First-principles data

## AgAlSi2As4 (I-42m)
HSE results
highest Γ-point phonon frequency without LO–TO splitting (HSE06): 432 1/cm
HSE06 I_IR of the most intense line: 876 km/mol per formula unit
ΣI_IR/V (all modes, HSE06): 11.54 km/mol per Å³
fraction of the total IR intensity in the strongest line (HSE06): 43 %
strongest IR-active phonon frequency from the HSE06 hybrid functional: 369 1/cm

## AlTeI (Pnma)
HSE06+D3 results
highest Γ-point phonon frequency without LO–TO splitting (HSE06): 431 1/cm
fraction of the total IR intensity in the strongest line (HSE06): 41 %
HSE06 I_IR of the most intense line: 266 km/mol per formula unit
ΣI_IR/V (all modes, HSE06): 6.34 km/mol per Å³

## K4HgNiO4 (I41/amd)
HSE results
highest Γ-point phonon frequency without LO–TO splitting (HSE06): 876 1/cm

## Tl3BSe3 (P63/m)
HSE results
highest Γ-point phonon frequency without LO–TO splitting (HSE06): 728 1/cm
HSE06 I_IR of the most intense line: 486 km/mol per formula unit
ΣI_IR/V (all modes, HSE06): 2.71 km/mol per Å³
fraction of the total IR intensity in the strongest line (HSE06): 55 %
strongest IR-active phonon frequency from the HSE06 hybrid functional: 727 1/cm

## Ba4Zr(PO4)4 (R-3m)
HSE results
highest Γ-point phonon frequency without LO–TO splitting (HSE06): 1188 1/cm
HSE06 I_IR of the most intense line: 7282 km/mol per formula unit
ΣI_IR/V (all modes, HSE06): 56.75 km/mol per Å³
fraction of the total IR intensity in the strongest line (HSE06): 35 %
strongest IR-active phonon frequency from the HSE06 hybrid functional: 939 1/cm

## AgAlP2Se3S3 (P-3)
HSE06+D3 results
remark: relaxed again to a c axis 14% shorter than its try's
highest Γ-point phonon frequency without LO–TO splitting (HSE06): 567 1/cm
fraction of the total IR intensity in the strongest line (HSE06): 25 %
HSE06 I_IR of the most intense line: 741 km/mol per formula unit
ΣI_IR/V (all modes, HSE06): 14.10 km/mol per Å³

## Rb2CuVO4 (Pmn21)
HSE results
highest Γ-point phonon frequency without LO–TO splitting (HSE06): 921 1/cm
HSE06 I_IR of the most intense line: 924 km/mol per formula unit
ΣI_IR/V (all modes, HSE06): 18.78 km/mol per Å³
fraction of the total IR intensity in the strongest line (HSE06): 26 %
strongest IR-active phonon frequency from the HSE06 hybrid functional: 870 1/cm

## Ba2BiIrO6 (C2/m)
HSE results
highest Γ-point phonon frequency without LO–TO splitting (HSE06): 737 1/cm

## delafossite copper scandium oxide (R-3m)
HSE results
highest Γ-point phonon frequency without LO–TO splitting (HSE06): 701 1/cm
HSE06 I_IR of the most intense line: 2004 km/mol per formula unit
ΣI_IR/V (all modes, HSE06): 55.99 km/mol per Å³
fraction of the total IR intensity in the strongest line (HSE06): 70 %
strongest IR-active phonon frequency from the HSE06 hybrid functional: 352 1/cm

## NiAs-type MgTe (P63/mmc)
HSE results
highest Γ-point phonon frequency without LO–TO splitting (HSE06): 309 1/cm
HSE06 I_IR of the most intense line: 646 km/mol per formula unit
ΣI_IR/V (all modes, HSE06): 18.77 km/mol per Å³
fraction of the total IR intensity in the strongest line (HSE06): 66 %
strongest IR-active phonon frequency from the HSE06 hybrid functional: 179 1/cm

## CTe2 (carbon ditelluride) (Cmce)
HSE06+D3 results
highest Γ-point phonon frequency without LO–TO splitting (HSE06): 1104 1/cm
fraction of the total IR intensity in the strongest line (HSE06): 77 %
HSE06 I_IR of the most intense line: 2784 km/mol per formula unit
ΣI_IR/V (all modes, HSE06): 39.87 km/mol per Å³
strongest IR-active phonon frequency from the HSE06 hybrid functional: 1059 1/cm

## SrO2 (strontium dioxide) (Pa-3)
HSE results
highest Γ-point phonon frequency without LO–TO splitting (HSE06): 940 1/cm
HSE06 I_IR of the most intense line: 393 km/mol per formula unit
ΣI_IR/V (all modes, HSE06): 15.63 km/mol per Å³
fraction of the total IR intensity in the strongest line (HSE06): 53 %
strongest IR-active phonon frequency from the HSE06 hybrid functional: 244 1/cm
measured: SrO2 (I4/mmm): highest zone-centre phonon 865 cm⁻¹ (powder, Raman)

## Ni6CrO8 (Fm-3m)
HSE results
highest Γ-point phonon frequency without LO–TO splitting (HSE06): 639 1/cm
HSE06 I_IR of the most intense line: 5254 km/mol per formula unit
ΣI_IR/V (all modes, HSE06): 65.54 km/mol per Å³
fraction of the total IR intensity in the strongest line (HSE06): 56 %
strongest IR-active phonon frequency from the HSE06 hybrid functional: 410 1/cm

## Sm6OsO12 (R-3)
HSE results
highest Γ-point phonon frequency without LO–TO splitting (HSE06): 752 1/cm
HSE06 I_IR of the most intense line: 6224 km/mol per formula unit
ΣI_IR/V (all modes, HSE06): 71.26 km/mol per Å³
fraction of the total IR intensity in the strongest line (HSE06): 32 %
strongest IR-active phonon frequency from the HSE06 hybrid functional: 330 1/cm

## Mg3NiO4 (I4/mmm)
HSE results
highest Γ-point phonon frequency without LO–TO splitting (HSE06): 628 1/cm
HSE06 I_IR of the most intense line: 2318 km/mol per formula unit
ΣI_IR/V (all modes, HSE06): 63.95 km/mol per Å³
fraction of the total IR intensity in the strongest line (HSE06): 49 %
strongest IR-active phonon frequency from the HSE06 hybrid functional: 407 1/cm

## SiSe2 (silicon(IV) selenide) (P-3m1)
HSE06+D3 results
highest Γ-point phonon frequency without LO–TO splitting (HSE06): 493 1/cm
fraction of the total IR intensity in the strongest line (HSE06): 94 %
HSE06 I_IR of the most intense line: 1556 km/mol per formula unit
ΣI_IR/V (all modes, HSE06): 27.36 km/mol per Å³
strongest IR-active phonon frequency from the HSE06 hybrid functional: 311 1/cm
measured: SiSe2 (bulk chain structure of edge-sharing tetrahedra, Ibam): highest zone-centre phonon 515 cm⁻¹ (Raman)